Calculated properties

1. rhombohedral AgNiAsCl [R3m]: PW91 theoretical band gap 0.00 eV
2. rhombohedral Rh₃Te₈ [R-3], -2.25% uniaxial strain along [1-100], other dimensions held: PBE theoretical band gap 0.00 eV
3. beta-Si₃N₄, +2.4% uniaxial strain along [1-100]: GFN1-xTB (tight binding) volume 11.4 Å³ per atom; vs lab value: unstrained Si3N4 (P63/m): volume 10.39 Å³/atom (150 K, diffraction)
4. MnP-type NiSi [Pnma], -1% biaxial strain in the (001) plane: PBE lattice constant a 5.139 Å, lattice constant b 3.324 Å, lattice constant c 5.687 Å, density 5.933 g/cm³, mean distance to the nearest neighbour 2.282 Å, shortest distance from Si to its first shell of neighbours 2.282 Å; vs lab value: NiSi (Pnma): a = 5.173, b = 3.338, c = 5.605 Å (diffraction, on the paper's own axes); unstrained NiSi (Pnma): density 5.92 g/cm³
5. orthorhombic AlB₅N₆ [Amm2]: PET-OMat-S+D3(BJ) (machine-learned potential) formation energy -1.07 eV per atom
6. tetragonal Rh₂Au₂CTe [P4mm]: vdW-DF-cx (remark: doubtful) density of states within about 0.2 eV of the Fermi level 0.403 states/eV per atom
7. monoclinic CaZrMn₄Si₄ [C2/m]: PET-OMat-S (machine-learned potential) volume 15.2 Å³ per atom
8. trigonal FeNiO₂ [P3m1], -1.2% biaxial strain in the (0001) plane: PBE largest spin moment on one atom 3.628 μB, mean in-plane stress, positive in tension -3.274 GPa
9. hexagonal PbZnSSe [P-6m2], on the lattice of SnZnSSe: PBE0 theoretical band gap 1.77 eV
10. monoclinic Cr₂AsP₇ [Cc]: PBE largest spin moment on one atom 1.280 μB
11. sinoite (Si₂N₂O): PBE lowest optical phonon at the zone centre (negative if imaginary) 174.9 cm⁻¹, mean electronic relative permittivity 3.361, long-wavelength refractive index (mean over directions) 1.833; vs lab value: refractive index 1.85 (sinoite, at 589 nm, greatest principal value)
12. In4Ga2AsSb5 [P3m1]: PBEsol lattice constant a 4.449 Å, lattice constant c 22.04 Å, density 5.637 g/cm³, mean distance to the nearest neighbour 2.687 Å
13. monoclinic Ta₃Hf₂MnSb₂ [Pm]: SevenNet-0 (machine-learned potential) volume 18.9 Å³ per atom
14. trigonal Se [P3₁21], +2% biaxial strain in the (0001) plane: r2SCAN+D3(BJ) energy relative to the unstrained cell 0.671 meV/atom, mean in-plane stress, positive in tension 0.371 GPa
15. tetragonal SrLaCuO₄ [I4mm], -1.5% biaxial strain in the (001) plane: r²SCAN density of states within about 0.2 eV of the Fermi level 0.292 states/eV per atom, energy relative to the unstrained cell 4.240 meV/atom, mean in-plane stress, positive in tension -3.009 GPa
16. SnGe3Te4 [Cm]: GW (G0W0@PBE) theoretical band gap 0.35 eV
17. monoclinic CoPt₂NiAl₄ [Pm], on the lattice of CoPt2NiSi4: revPBE density of states within about 0.2 eV of the Fermi level 0.493 states/eV per atom
18. As₂S₃, nanosheet, -1% uniaxial strain in its plane, at right angles to a shortest lattice vector: HSE06@PBE ionization energy 6.26 eV
19. tetragonal MgN₂ [I4/mmm]: RPBE density of states within about 0.2 eV of the Fermi level 0.557 states/eV per atom, mean Fermi velocity 3.904 10⁵ m/s
20. Be2BiBr [P3m1]: RPBE+D3 density of states within about 0.2 eV of the Fermi level 0.125 states/eV per atom
21. trigonal TaNbN₂ [P321], -0.75% uniaxial strain along [1-100]: SevenNet-l3i5 (machine-learned potential) energy relative to the unstrained cell 0.498 meV/atom, uniaxial stress, positive in tension -1.839 GPa
22. orthorhombic Sr₂TeCl₂ [Ibam]: LDA (remark: doubtful: it includes the strain energy of another functional's geometry) formation energy -2.10 eV per atom
23. tetragonal LiAgCl₂ [P4/mmm]: LDA theoretical smallest direct gap 3.498 eV
24. monoclinic ScIn₂AlO₆ [Cm], +2% biaxial strain in the (010) plane: r2SCAN+D3(BJ) volume 12.0 Å³ per atom
25. Mg2CdPAs [P3m1]: PBE0@PBE theoretical band gap 1.68 eV
26. orthorhombic RhIrO₄ [Cmmm], +2% biaxial strain in the (100) plane: PBE longest distance from Ir to its first shell of neighbours 2.030 Å, strain normal to the (100) plane -0.912 %
27. tetragonal LuMn₄Al₈ [I4/mmm]: r²SCAN density of states within about 0.4 eV of the Fermi level 0.549 states/eV per atom
28. monoclinic PtBrCl [Cc], +1.5% biaxial strain in the (010) plane: rev-vdW-DF2 lattice constant a 12.35 Å, lattice constant b 3.718 Å, lattice constant c 6.932 Å, density 6.687 g/cm³, mean distance to the nearest neighbour 2.378 Å, shortest distance from Br to its first shell of neighbours 2.440 Å
29. tetragonal Ge₃Si [P-4m2]: GFN1-xTB (tight binding) elastic constant C44 43.87 GPa, Poisson's ratio (Hill average) 0.284, Vickers hardness (empirical estimate) 5.539 GPa, longitudinal speed of sound in a polycrystal 5.313 km/s, transverse speed of sound in a polycrystal 2.919 km/s, elastic Debye temperature 337.2 K
30. orthorhombic AlTaO₄ [Cmc2₁], -3% uniaxial strain along [001]: PBEsol0 theoretical band gap 5.28 eV
31. InGaSe2, sheet: HSEsol ionization energy 6.46 eV
32. orthorhombic Na₄Au₃ [Cmmm]: revPBE (remark: doubtful: it includes the strain energy of another functional's geometry) formation energy -0.21 eV per atom